Calculated properties

monoclinic Sr2La2LiCuS2Te4 in C2/m, (2,2) superlattice by DFT (r2SCAN) → density 5.228 g/cm³, mean distance to the nearest neighbour 2.751 Å, lattice constant a 14.41 Å, lattice constant b 4.404 Å, lattice constant c 21.99 Å, β of the conventional cell 90.11 °
orthorhombic BaSrCuO3 in Pmmn, (2,2) superlattice by r²SCAN+rVV10 (remark: doubtful: it includes the strain energy of another functional's geometry) → formation energy -2.30 eV per atom
monoclinic Pd4Al3Ga3 in P2/c, (2,2) superlattice by DFT (r2SCAN) → density 7.423 g/cm³, mean distance to the nearest neighbour 2.529 Å, lattice constant a 5.187 Å, lattice constant b 8.450 Å, lattice constant c 7.306 Å, β of the conventional cell 90.02 °
MnWO4 in P2/c by r²SCAN+rVV10 (remark: not the ground state) → net magnetic moment 0.83 μB per atom
CuPt-ordered AlGaAs2 by DFT (PBEsol) → volume 23.0 Å³ per atom
rhombohedral SrCaO2 in R-3m, (2,2) superlattice by DFT (PBEsol) → formation energy -2.92 eV per atom
tetragonal LaNb2Si2C in P4/mmm by DFT (r2SCAN) → density of states within about 0.4 eV of the Fermi level 0.531 states/eV per atom
Hf8VMo in P21/m, 2 + 2 superlattice by hybrid DFT (HSE06) (remark: doubtful: it includes the strain energy of another functional's geometry) → formation energy 0.04 eV per atom
tetragonal Mg2GeSiN4 in I-4 by hybrid DFT (HSE06) → mean electron effective mass 0.48 electron masses
AlGaTe2 in P4/nmm, 4 + 4 superlattice by DFT (PBEsol) → formation energy -0.23 eV per atom
Sr2AlInBi4 in P4/mmm, 1 + 1 superlattice by r²SCAN+D4 (remark: doubtful: the k-mesh, or the interpolation on it, may be too coarse) → density of states within about 0.4 eV of the Fermi level 0.472 states/eV per atom
cubic CaNbO3 by RPA@r²SCAN → formation energy -2.88 eV per atom
tetragonal K2Au4AsP in I-4, (1,1) superlattice by hybrid DFT (HSE06) (remark: doubtful) → volume 32.6 Å³ per atom
Fe2CoPt in P-6m2 by PET-OMat-S (machine-learned potential) → volume 12.8 Å³ per atom
orthorhombic Ba2Ga6SiGe in Amm2, (1,1) superlattice by DFT (r2SCAN) → mean distance from Ge to its 5 nearest neighbours 2.670 Å
orthorhombic Nb3Si in Pmmn by AM05 → volume 16.5 Å³ per atom [experiment: Nb3Si (Pm-3m): volume 18.79 Å³/atom (diffraction)]